Calculated properties

We ran r²SCAN+DMFT at 600 K with a fixed double counting, paramagnetic on FeB$_4$ [Pnnm, orthorhombic] and found that its DMFT bandgap E$_g$ in the PM phase is 0.0 eV, its DFT+DMFT mass enhancement factor is 1.17, its maximum instantaneous local moment along a single axis (DMFT) is 1.57 Bohr magnetons and its largest long-lived local moment along one axis in paramagnetic DMFT is 0.12 Bohr magnetons. In experiments on it, the band gap is 0 eV (a metal, no gap).

We ran PBEsol+DMFT at 600 K with a fixed double counting, paramagnetic on Ni5CoS8 [R-3m] (double counting: fixed, bands: pbesol, kelvin: 600) and found that its DMFT bandgap E$_g$ in the PM phase is 0.0 eV, its DFT+DMFT mass enhancement factor is 1.20, its linear specific-heat coefficient γ (DMFT, per f.u.) is 16.7 mJ/(mol K²), its largest long-lived local moment along one axis in paramagnetic DMFT is 0.10 Bohr magnetons and its maximum instantaneous local moment along a single axis (DMFT) is 1.32 Bohr magnetons.

When ZrTi3C2 [P-3m1] is calculated with PBEsol+DMFT at 600 K with a fixed double counting, paramagnetic, the DMFT bandgap E$_g$ in the PM phase is 0.0 eV, the DFT+DMFT mass enhancement factor is 1.10, the linear specific-heat coefficient γ (DMFT, per f.u.) is 10.5 mJ/(mol K²), the maximum instantaneous local moment along a single axis (DMFT) is 1.55 Bohr magnetons and the largest long-lived local moment along one axis in paramagnetic DMFT is 0.10 Bohr magnetons.

When Cr$_3$Ta$_2$B$_4$ [P2$_1$/c, monoclinic] is calculated with r²SCAN+DMFT at 600 K with a fixed double counting, paramagnetic, the DMFT bandgap E$_g$ in the PM phase is 0.0 eV, the DFT+DMFT mass enhancement factor is 1.20, the linear specific-heat coefficient γ (DMFT, per f.u.) is 11.3 mJ/(mol K²), the maximum instantaneous local moment along a single axis (DMFT) is 1.84 Bohr magnetons and the largest long-lived local moment along one axis in paramagnetic DMFT is 0.18 Bohr magnetons.

When Nb$_4$Ba$_4$O$_{11}$ [P4/mmm, tetragonal] (j: 0.0, double counting: following, bands: r2scan, kelvin: 600) is calculated with r²SCAN+DMFT at 600 K with J = 0 eV, paramagnetic, the DMFT bandgap E$_g$ in the PM phase is 0.0 eV, the DFT+DMFT mass enhancement factor is 1.22 and the maximum instantaneous local moment along a single axis (DMFT) is 1.466 Bohr magnetons.

When SnMnCo$_2$ [Fm$\bar{3}$m, cubic] is calculated with PBEsol+DMFT at 600 K with a fixed double counting, paramagnetic, the DMFT bandgap E$_g$ in the PM phase is 0.0 eV, the maximum instantaneous local moment along a single axis (DMFT) is 3.71 Bohr magnetons and the largest long-lived local moment along one axis in paramagnetic DMFT is 3.56 Bohr magnetons.

We ran PBEsol+DMFT at 600 K with a fixed double counting, paramagnetic on ZrCrCuSe$_4$ [P4$_1$22, tetragonal] (double counting: fixed, bands: pbesol, kelvin: 600) and found that its DMFT bandgap E$_g$ in the PM phase is 0.3 eV, its DMFT persistent local moment is 3.29 Bohr magnetons and its maximum instantaneous local moment along a single axis (DMFT) is 3.50 Bohr magnetons.

We ran PBEsol+DMFT at 600 K with a fixed double counting, paramagnetic on Fe$_4$Mn$_3$ [I4/mmm, tetragonal] and found that its DMFT bandgap E$_g$ in the PM phase is 0.0 eV, its maximum instantaneous local moment along a single axis (DMFT) is 3.49 Bohr magnetons and its largest long-lived local moment along one axis in paramagnetic DMFT is 3.24 Bohr magnetons.

We ran PBEsol+DMFT at 600 K with U = 9.3 eV, paramagnetic on Ni$_5$Se$_4$O$_{12}$Br$_2$ [P$\bar{1}$, triclinic] (u: 9.3, double counting: following, bands: pbesol, kelvin: 600) and found that its DMFT bandgap E$_g$ in the PM phase is 4.7 eV, its largest long-lived local moment along one axis in paramagnetic DMFT is 1.89 Bohr magnetons and its maximum instantaneous local moment along a single axis (DMFT) is 1.92 Bohr magnetons.

We ran PBEsol+DMFT at 600 K with a fixed double counting, paramagnetic on MnGaGe [P4/nmm] and found that its DMFT bandgap E$_g$ in the PM phase is 0.0 eV, its maximum instantaneous local moment along a single axis (DMFT) is 3.00 Bohr magnetons and its largest long-lived local moment along one axis in paramagnetic DMFT is 2.60 Bohr magnetons.

We ran PBEsol+DMFT at 600 K with a fixed double counting, paramagnetic on Fe$_4$TaHf [P$\bar{3}$m1, trigonal] and found that its DMFT bandgap E$_g$ in the PM phase is 0.0 eV, its DFT+DMFT mass enhancement factor is 1.95, its linear specific-heat coefficient γ (DMFT, per f.u.) is 52.3 mJ/(mol K²), its maximum instantaneous local moment along a single axis (DMFT) is 1.99 Bohr magnetons and its largest long-lived local moment along one axis in paramagnetic DMFT is 0.81 Bohr magnetons.

We ran r²SCAN+DMFT at 600 K with a fixed double counting, paramagnetic on hexagonal Co2Ge [P63/mmc] (double counting: fixed, bands: r2scan, kelvin: 600) and found that its DMFT bandgap E$_g$ in the PM phase is 0.0 eV, its largest long-lived local moment along one axis in paramagnetic DMFT is 0.40 Bohr magnetons and its maximum instantaneous local moment along a single axis (DMFT) is 1.46 Bohr magnetons. When Co2Ge (hexagonal, P63/mmc) is measured, the band gap is 0 eV (metallic, no gap).

When Ti$_5$Si$_2$C$_3$ [R$\bar{3}$m, rhombohedral] is calculated with r²SCAN+DMFT at 600 K with a fixed double counting, paramagnetic, the DMFT bandgap E$_g$ in the PM phase is 0.0 eV, the DFT+DMFT mass enhancement factor is 1.10, the linear specific-heat coefficient γ (DMFT, per f.u.) is 6.4 mJ/(mol K²), the maximum instantaneous local moment along a single axis (DMFT) is 1.55 Bohr magnetons and the largest long-lived local moment along one axis in paramagnetic DMFT is 0.09 Bohr magnetons.

When GaCo$_2$YC [Cmcm, orthorhombic] is calculated with r²SCAN+DMFT at 600 K with a fixed double counting, paramagnetic, the DMFT bandgap E$_g$ in the PM phase is 0.0 eV, the DFT+DMFT mass enhancement factor is 1.25, the linear specific-heat coefficient γ (DMFT, per f.u.) is 9.8 mJ/(mol K²), the maximum instantaneous local moment along a single axis (DMFT) is 1.42 Bohr magnetons and the largest long-lived local moment along one axis in paramagnetic DMFT is 0.12 Bohr magnetons.

We ran PBEsol+DMFT at 600 K with a fixed double counting, paramagnetic on AuFe$_3$ [P4/mmm, tetragonal] and found that its DMFT bandgap E$_g$ in the PM phase is 0.0 eV, its maximum instantaneous local moment along a single axis (DMFT) is 2.64 Bohr magnetons and its largest long-lived local moment along one axis in paramagnetic DMFT is 2.31 Bohr magnetons.

When Ti$_5$Si$_4$ [P4$_1$2$_1$2, tetragonal] is calculated with PBEsol+DMFT at 600 K with a fixed double counting, paramagnetic, the DMFT bandgap E$_g$ in the PM phase is 0.0 eV, the DFT+DMFT mass enhancement factor is 1.18, the linear specific-heat coefficient γ (DMFT, per f.u.) is 17.1 mJ/(mol K²), the maximum instantaneous local moment along a single axis (DMFT) is 1.65 Bohr magnetons and the largest long-lived local moment along one axis in paramagnetic DMFT is 0.14 Bohr magnetons.